We ran r2SCAN on orthorhombic Rb-Sr-Bi compound RbSrBi (space group Pnma) and found that its mean linear thermal expansion at 300 K in the full quasi-harmonic approximation by r2SCAN is 21.9 10⁻⁶/K, its share of the positive part of the expansion at 300 K that modes with a negative Grüneisen parameter cancel, by r2SCAN is 0.00 % and its adiabatic warming under pressure at 300 K by r2SCAN is 19.2 K/GPa. We ran r2SCAN on cubic Dy-Mg compound DyMg (space group Pm-3m) and found that its mean linear thermal expansion at 300 K in the full quasi-harmonic approximation by r2SCAN is 13.1 10⁻⁶/K, its share of the positive part of the expansion at 300 K that modes with a negative Grüneisen parameter cancel, by r2SCAN is 0.00 % and its product of Young's modulus and the square of r2SCAN's mean linear expansion at 300 K is 8.8 J/(m³ K²). We ran r2SCAN on orthorhombic AlSbO4 (space group Cmmm) and found that its mean linear thermal expansion at 300 K in the full quasi-harmonic approximation by r2SCAN is 4.6 10⁻⁶/K and its share of the positive part of the expansion at 300 K that modes with a negative Grüneisen parameter cancel, by r2SCAN is 1 %. When hexagonal La-Rh-Sn compound LaRhSn (space group P-62m) is calculated with r2SCAN, the mean linear thermal expansion at 300 K in the full quasi-harmonic approximation by r2SCAN is 13.7 10⁻⁶/K and the share of the positive part of the expansion at 300 K that modes with a negative Grüneisen parameter cancel, by r2SCAN is 0.00 %. We ran r2SCAN on ScAl3O6 (space group C2/m) and found that its mean linear thermal expansion at 300 K in the full quasi-harmonic approximation by r2SCAN is 2.4 10⁻⁶/K and its share of the positive part of the expansion at 300 K that modes with a negative Grüneisen parameter cancel, by r2SCAN is 25 %. We ran r2SCAN on hexagonal Ho-Al compound Ho5Al4 (space group P6_3/mcm) and found that its mean linear thermal expansion at 300 K in the full quasi-harmonic approximation by r2SCAN is 13.6 10⁻⁶/K and its share of the positive part of the expansion at 300 K that modes with a negative Grüneisen parameter cancel, by r2SCAN is 0.00 %. We ran r2SCAN on LaSbSiO6 (space group P-6c2) and found that its mean linear thermal expansion at 300 K in the full quasi-harmonic approximation by r2SCAN is 4.2 10⁻⁶/K, its share of the positive part of the expansion at 300 K that modes with a negative Grüneisen parameter cancel, by r2SCAN is 3 % and its ratio of the lattice thermal conductivity to the linear expansion at 300 K in r2SCAN is 3.06 MW/m. We ran r2SCAN on Ta3V3C (space group Fd-3m) and found that its mean linear thermal expansion at 300 K in the full quasi-harmonic approximation by r2SCAN is 4.8 10⁻⁶/K, its share of the positive part of the expansion at 300 K that modes with a negative Grüneisen parameter cancel, by r2SCAN is 0.00 % and its thermal stress on silicon for each kelvin (from the expansion by r2SCAN) is 0.81 MPa/K. We ran r2SCAN on rhombohedral LiCa3Al6O12 (lithium calcium aluminum oxide) (space group R3m) and found that its mean linear thermal expansion at 300 K in the full quasi-harmonic approximation by r2SCAN is 3.9 10⁻⁶/K and its share of the positive part of the expansion at 300 K that modes with a negative Grüneisen parameter cancel, by r2SCAN is 29 %. When Ca3MgAl6O13 (space group R3m) is calculated with r2SCAN, the mean linear thermal expansion at 300 K in the full quasi-harmonic approximation by r2SCAN is 2.2 10⁻⁶/K and the share of the positive part of the expansion at 300 K that modes with a negative Grüneisen parameter cancel, by r2SCAN is 47 %. When MgZr(BO3)2 (space group R-3) is calculated with r2SCAN, the mean linear thermal expansion at 300 K in the full quasi-harmonic approximation by r2SCAN is 6.6 10⁻⁶/K, the share of the positive part of the expansion at 300 K that modes with a negative Grüneisen parameter cancel, by r2SCAN is 3 % and the ratio of the lattice thermal conductivity to the linear expansion at 300 K in r2SCAN is 1.41 MW/m. We ran r2SCAN on B2 CuZn and found that its mean linear thermal expansion at 300 K in the full quasi-harmonic approximation by r2SCAN is 21.3 10⁻⁶/K and its share of the positive part of the expansion at 300 K that modes with a negative Grüneisen parameter cancel, by r2SCAN is 0.00 %. When rhombohedral V2CrMnSi (vanadium chromium manganese silicide) (space group R3m) is calculated with r2SCAN, the mean linear thermal expansion at 300 K in the full quasi-harmonic approximation by r2SCAN is 9.6 10⁻⁶/K and the share of the positive part of the expansion at 300 K that modes with a negative Grüneisen parameter cancel, by r2SCAN is 0.00 %. When tetragonal Be6SiO8 (space group I-42m) is calculated with r2SCAN, the mean linear thermal expansion at 300 K in the full quasi-harmonic approximation by r2SCAN is 4.9 10⁻⁶/K, the share of the positive part of the expansion at 300 K that modes with a negative Grüneisen parameter cancel, by r2SCAN is 0.00 % and the ratio of the lattice thermal conductivity to the linear expansion at 300 K in r2SCAN is 20.94 MW/m. When tetragonal Hf2Rh5PtB (hafnium rhodium platinum boride) (space group I4mm) is calculated with r2SCAN, the mean linear thermal expansion at 300 K in the full quasi-harmonic approximation by r2SCAN is 7.9 10⁻⁶/K, the share of the positive part of the expansion at 300 K that modes with a negative Grüneisen parameter cancel, by r2SCAN is 0.00 % and the mismatch between 8 × 10⁻⁶/K and the mean linear thermal expansion from 300 to 1000 K by r2SCAN is 0.2 10⁻⁶/K. We ran r2SCAN on hexagonal Mn-Cu compound MnCu3 (space group P6_3/mmc) and found that its mean linear thermal expansion at 300 K in the full quasi-harmonic approximation by r2SCAN is 17.7 10⁻⁶/K and its share of the positive part of the expansion at 300 K that modes with a negative Grüneisen parameter cancel, by r2SCAN is 0.00 %. When monoclinic AlNbO4 (space group C2/m) is calculated with r2SCAN, the mean linear thermal expansion at 300 K in the full quasi-harmonic approximation by r2SCAN is 3.5 10⁻⁶/K, the share of the positive part of the expansion at 300 K that modes with a negative Grüneisen parameter cancel, by r2SCAN is 15 %, the lowest thermal expansion in any direction at 300 K by r2SCAN is 2.5 10⁻⁶/K, the highest thermal expansion in any direction at 300 K by r2SCAN is 4.8 10⁻⁶/K, the spread of the thermal expansion among the three axes at 300 K by r2SCAN is 2.3 10⁻⁶/K and the thermal expansion along the least expanding axis at 300 K by r2SCAN is 2.5 10⁻⁶/K. When sinoite (Si2ON2) is calculated with r2SCAN, the mean linear thermal expansion at 300 K in the full quasi-harmonic approximation by r2SCAN is 1.1 10⁻⁶/K and the share of the positive part of the expansion at 300 K that modes with a negative Grüneisen parameter cancel, by r2SCAN is 35 %. As measured, it has a linear thermal expansion coefficient of 3.55 10⁻⁶/K (polycrystal, 100% dense, 293 to 1073 K, differential dilatometry). When cubic Mn4Co4SbAs3 (space group P-43m) is calculated with r2SCAN, the mean linear thermal expansion at 300 K in the full quasi-harmonic approximation by r2SCAN is 13.8 10⁻⁶/K, the share of the positive part of the expansion at 300 K that modes with a negative Grüneisen parameter cancel, by r2SCAN is 0.00 % and the estimated high-temperature thermal pressure coefficient by r2SCAN is 4.51 MPa/K. When rhombohedral ordered NiTe0.5S1.5 (space group R-3m) is calculated with r2SCAN+rVV10, the mean linear thermal expansion at 300 K in the full quasi-harmonic approximation by r2SCAN is 4.1 10⁻⁶/K and the share of the positive part of the expansion at 300 K that modes with a negative Grüneisen parameter cancel, by r2SCAN with dispersion forces is 7 %. When cubic ordered Hf1.5Ti0.5Ni (space group Fd-3m) is calculated with r2SCAN, the mean linear thermal expansion at 300 K in the full quasi-harmonic approximation by r2SCAN is 11.6 10⁻⁶/K, the share of the positive part of the expansion at 300 K that modes with a negative Grüneisen parameter cancel, by r2SCAN is 0.00 % and the thermal stress on silicon for each kelvin (from the expansion by r2SCAN) is 1.80 MPa/K. When hexagonal Hf-Ti-Al compound Hf3TiAl3 (space group P6mm) is calculated with r2SCAN, the mean linear thermal expansion at 300 K in the full quasi-harmonic approximation by r2SCAN is 8.0 10⁻⁶/K and the share of the positive part of the expansion at 300 K that modes with a negative Grüneisen parameter cancel, by r2SCAN is 0.00 %. We ran r2SCAN on ScIr3Si7 (space group R-3c) and found that its mean linear thermal expansion at 300 K in the full quasi-harmonic approximation by r2SCAN is 6.9 10⁻⁶/K and its share of the positive part of the expansion at 300 K that modes with a negative Grüneisen parameter cancel, by r2SCAN is 0.00 %. When Heusler Cu2MnIn is calculated with r2SCAN, the mean linear thermal expansion at 300 K in the full quasi-harmonic approximation by r2SCAN is 21.1 10⁻⁶/K and the share of the positive part of the expansion at 300 K that modes with a negative Grüneisen parameter cancel, by r2SCAN is 0.00 %.